Computed values

crystal, space group, system, lab value, functional, remark, calculated electronic band gap [eV]
SnGe, F-43m, at 4 GPa, -, optB88-vdW, -, 0.00
ordered Sn0.5Ge0.5O2, Cmmm, -, -, GW (G0W0 from PBE), -, 2.66
GeZnSSe, P-6m2, at 3 GPa, -, HSE06@PBE, -, 0.67
TiO2(B), C2/m, -3% biaxial strain in the (001) plane, "TiO2 (TiO2 (B), C2/m): band gap = 3.0 eV (n-type)", GGA-PBEsol, -, 2.92
Pd5CoSi2Ge, Amm2, -3% uniaxial strain along [100], -, LDA, -, 0.00
In3N2As, Imm2, -, -, SCAN, -, 0.00
Zn2SSe, -, sheet, -, HSE06, -, 0.65
B3 AlAs, -, +1.5% uniaxial strain along [111], unstrained AlAs (F-43m): band gap = 2.16 eV (298 K), GW (G0W0 from PBE), -, 1.97
WS3, Cmcm, -, -, r²SCAN+rVV10, -, 0.53
MnVAs2Br2, Pm, at 1.5 GPa, -, LDA, -, 0.00
Na4AgF3Br2, Immm, +2% uniaxial strain along [010], -, r²SCAN, -, 2.16
TiVCl6, P-31m, -1.6% uniaxial strain along [0001], -, PBE+D3(BJ), -, 0.00
ordered Na0.5Li0.5BiO3, R3, on the lattice of NaLiNb2O6, -, HSE06@PBE, -, 2.86
PbZrO3, I4/m, -, -, r²SCANh, -, 3.51
YLuO3, P3m1, -, -, r²SCAN, -, 4.74
WVN2, P3m1, +1.8% shear strain between [1-100] and [11-20], -, LDA, -, 0.00
ordered Ta0.5Nb0.5Sb, P1, P1 order with 56% unlike pairs, -, GGA-PBEsol, -, 0.00
AlInN2, P4/mmm, at 3 GPa, "Al0.5In0.5N (alloy, wurtzite, P63mc): optical gap = 2.56 eV (film, sputtered on sapphire, degenerate n-type 10^20-10^21 cm-3, Burstein-Moss shifted)", GW (G0W0 from PBEsol), -, 2.26
ordered GeS0.5Se0.25Te0.25, Pm, +2% biaxial strain in the (001) plane, -, LDA, -, 0.37
Ti2AlN, P63/mmc, -2% biaxial strain in the (0001) plane, "unstrained Ti2AlN (MAX phase, P63/mmc): band gap = 0 eV (a metal, no gap)", r²SCAN, -, 0.00
CaCNAs, R3m, -, -, HSEsol, -, 1.83
HfSn3S8, R-3m, "-1.5% uniaxial strain along [1-100], other dimensions held", -, HSE06@PBE, -, 1.46
cubic RbGeI3, -, at 0.5 GPa, -, HSE06@PBE, -, 1.03
ordered ZnGa0.5Al1.5O4, Cm, "-3% uniaxial strain along [001], other dimensions held", -, GGA-PBE, -, 2.30
In3P2As, P3m1, "+2% biaxial strain in the (0001) plane, other dimensions held", -, LDA, -, 0.00
Pb2TiSnO6, P4/mmm, -, -, GGA-PBE, -, 1.85
ordered W0.75Mo0.25O3, P4, "+1.5% biaxial strain in the (001) plane, other dimensions held", -, LDA, doubtful: the gap is so narrow that the bands may be crossed or inverted, 0.09
PbSi5N8, Pm, on the lattice of GeSi5N8, -, HSE06@PBE, -, 2.99
h-BN, P63/mmc, at 2 GPa, "BN (hexagonal, P63/mmc) at ambient pressure: band gap = 5.96 eV", GGA-PBE, -, 3.27
ZnGaAlSe4, I-4, -, -, GGA-PBEsol, -, 1.89
ordered W0.5Mo0.5S2, P-6m2, -, "W0.5Mo0.5S2 (alloy, P63/mmc): band gap = 1.4 eV (photoluminescence at ambient conditions)", HSEsol, -, 1.39
ordered Sn0.25Ge0.25Si0.5O2, P3m1, -, -, PBE0@PBE, -, 5.76